{"formula": "LaSbS2Br2", "sg": "P21/c", "expt.": "volume 28.48 Å³/atom (diffraction)", "xc": "SCAN", "volume per atom [Å³ per atom]": 29.2}